DFT results

wurtzite BeO (P63mc) (+3.6% biaxial strain in the (0001) plane, other dimensions held) was studied in GGA-PBEsol, where its average ε_∞ equals 3.146. As measured, unstrained BeO (P63mc) has an electronic permittivity of 3 (optical dielectric constant).
PbGe2SiO8 (Cmmm) was studied in MACE-MPA-0+D3(BJ) (machine-learned potential), where its Hill-averaged shear modulus G_H equals 114.0 GPa, its E_Hill equals 287.8 GPa, its ν (Hill average) equals 0.262, its v_L (polycrystal) equals 7.158 km s⁻¹, its aggregate shear-wave velocity V_S equals 4.067 km s⁻¹ and its Debye temperature derived from elastic moduli equals 620.5 K.
MgHgSe2 (Pm) (-0.5% biaxial strain in the (001) plane) was studied in PET-OMat-S+D3(BJ) (machine-learned potential), where its strain-induced change in total energy equals 0.305 meV atom⁻¹ and its half-trace of the in-plane stress tensor (compression negative) equals -0.358 GPa.
Within GGA-PBEsol, rhombohedral La4Y2O9 (R3) ((0001) in-plane biaxial strain of -0.5%) is found to have an a of 6.587 Å, a unit cell dimension c of 17.99 Å, a D_calc of 6.467 g/cc, a nearest-neighbor distance averaged over all atoms of 2.322 Å, a distance from yttrium to the closest atom in its first coordination shell of 2.210 Å and a longest Y bond length in the first coordination shell of 2.257 Å.
Within SevenNet-0 (machine-learned potential), hexagonal ordered ScIn0.5Ga0.5O3 (P-6m2) is found to have a formation energy per atom of -2.58 eV/atom.
Within GGA-PBEsol, tetragonal ordered Sn0.5Ge0.25Si0.25 (P-4m2) (at a pressure of 1.5 GPa) is found to have an a of 4.246 Å, a unit cell dimension c of 5.988 Å, a D_calc of 5.201 g/cc, a nearest-neighbor distance averaged over all atoms of 2.590 Å, a distance from tin to the closest atom in its first coordination shell of 2.583 Å and a longest Sn bond length in the first coordination shell of 2.613 Å.
Within GGA-PBEsol, ZrTiO4 (Pmn21) is found to have a calculated smallest direct gap of 2.155 eV. Experiment gives ZrTiO4 (alloy, Pbcn) a band gap of 3.65 eV (diffuse reflectance at room temperature).
Within GGA-PBEsol, trigonal ordered Sn0.25Ge0.625Si0.125 (P3m1) ((0001) in-plane biaxial strain of -2.4%) is found to have an a of 4.042 Å, a unit cell dimension c of 13.78 Å, a D_calc of 5.352 g/cc, a nearest-neighbor distance averaged over all atoms of 2.471 Å, a distance from germanium to the closest atom in its first coordination shell of 2.413 Å and a longest Ge bond length in the first coordination shell of 2.641 Å.
Within PET-OMAD-S+D3(BJ) (machine-learned potential), hexagonal ordered InSe0.5S0.5 (P-6m2) is found to have a mean atomic volume of 26.1 Å³ per atom.
Within GGA-PBE, L21 Ni2MnGa is found to have a mean atomic volume of 12.2 Å³ per atom.
tetragonal LaEuP2O8 (I-4m2) ((110) in-plane biaxial strain of +1%) was studied in GGA-PBEsol, where its a equals 7.100 Å, its unit cell dimension c equals 6.277 Å, its D_calc equals 5.049 g/cc, its nearest-neighbor distance averaged over all atoms equals 1.695 Å, its distance from oxygen to the closest atom in its first coordination shell equals 1.550 Å and its longest O bond length in the first coordination shell equals 1.554 Å.
W2Mo2SSe7 (Cm) (-1.5% biaxial strain in the (100) plane) was studied in GFN1-xTB (tight binding) (remark: doubtful), where its electron effective mass equals 0.69 mₑ.
Within GGA-PBEsol, orthorhombic TiAl2 (Cmcm) is found to have an a of 3.938 Å, a length of lattice vector b of 12.84 Å, a unit cell dimension c of 3.758 Å, a D_calc of 3.559 g/cc and a nearest-neighbor distance averaged over all atoms of 2.722 Å. Experimentally, TiAl2 (I41/amd) has a density of 3.512 g/cm³ (X-ray density).
orthorhombic Ta3CN2 (Amm2) was studied in SevenNet-l3i5 (machine-learned potential), where its relative energy vs. the Imm2 ordering with 50% heteroatomic pairs equals 16.93 meV atom⁻¹.
Within r²SCAN, B2 AuZn (Pm-3m) is found to have a near-Fermi-level density of states (DOS, window half-width ≈ 0.2 eV) of 0.223 states/eV per atom, a Fermi velocity averaged over the Fermi surface of 15.50 10⁵ m/s, a Hill-averaged shear modulus G_H of 21.83 GPa, an E_Hill of 62.16 GPa, an elastic stiffness c11 of 142.0 GPa and an elastic stiffness c12 of 132.6 GPa. In the lab, it shows a C11 of 147.4 GPa (single crystal, experiment) and a C12 of 133.9 GPa (single crystal, experiment).
Within DFT-LDA, orthorhombic ordered Mg0.5Cd0.5F2 (Cmmm) ((010) in-plane biaxial strain of +1.5%) is found to have a strain-induced change in total energy of 4.617 meV atom⁻¹ and a half-trace of the in-plane stress tensor (compression negative) of 3.759 GPa.
Within MACE-MPA-0 (machine-learned potential), trigonal RuCoNiSi6 (P3m1) is found to have a Hill-averaged shear modulus G_H of 33.63 GPa, an E_Hill of 94.56 GPa, an elastic stiffness c11 of 210.2 GPa, an elastic stiffness c12 of 138.3 GPa, an elastic stiffness c13 of 142.1 GPa and an elastic stiffness c33 of 251.2 GPa.
Within r²SCAN, orthorhombic OsSb2 (Pnnm) is found to have a longest Sb bond length in the first coordination shell of 3.242 Å.
Within GGA-PBE, tetragonal ordered Ge0.5Si0.5C (P-4m2) ((001) in-plane biaxial strain of -0.75%) is found to have a hole eff. mass (directional harmonic avg.) of 0.409 mₑ, a strain-induced change in total energy of 1.476 meV atom⁻¹ and a half-trace of the in-plane stress tensor (compression negative) of -2.859 GPa.
trigonal PdTe2 (P-3m1) (at a pressure of 3 GPa) was studied in rVV10, where its near-Fermi-level density of states (DOS, window half-width ≈ 0.2 eV) equals 0.517 states/eV per atom and its Fermi velocity averaged over the Fermi surface equals 6.491 10⁵ m/s.
A 2D slab of GeSb2Se2Te2 (uniaxial ε = +0.75% along the shortest lattice translation) was studied in GGA-PBEsol, where its nearest-neighbor distance averaged over all atoms equals 2.835 Å, its thickness between the outermost atoms equals 10.70 Å, its distance from selenium to the closest atom in its first coordination shell equals 2.624 Å, its longest Se bond length in the first coordination shell equals 2.787 Å and its resulting in-plane strain in the transverse direction equals -0.210 %.
Within DFT-LDA, mullite-type Bi2Al4O9 (+2% uniaxial strain parallel to [010]) is found to have a calculated band gap of 2.70 eV.
hexagonal CuNi (P-6m2) (lattice fixed to that of PdNi) was studied in DFT-LDA (remark: doubtful), where its near-Fermi-level density of states (DOS, window half-width ≈ 0.2 eV) equals 1.034 states/eV per atom and its degree of spin polarisation around E_F equals -24.42 %.
rhombohedral Li2NbBiO6 (R3) was studied in MACE-MPA-0 (machine-learned potential), where its mean atomic volume equals 12.5 Å³ per atom.